DFT results

r²SCAN+rVV10 predicts that AgSn3SbTe5 (P3m1) has a ΔE_f of -0.19 eV per atom.
DFT (r2SCAN) gives Co2NiO9Sr4 (C2/m) a ΔE_f of -2.13 eV per atom.
DFT (r2SCAN) gives AgO8PdSe2 (P-1) a ΔE_f of -0.52 eV per atom.
r²SCAN+D4 gives gallium chloride (C2/m) a ΔE_f of -1.35 eV per atom. In the lab, GaCl3 (C2/m) shows a formation enthalpy of -525 kJ/mol (298 K, thermochemical tables).
r²SCAN+U predicts that FeNa2O3 (P-1) has a ΔE_f of -1.64 eV per atom.
DFT (r2SCAN) gives K2HfS3 (Cmc21) a ΔE_f of -1.73 eV per atom.
r²SCAN+rVV10 gives TlCl2 (R3m) a ΔE_f of -0.93 eV per atom.
DFT (r2SCAN) predicts that FeH8Mg2Sr (P-3m1) has a ΔE_f of -0.43 eV per atom.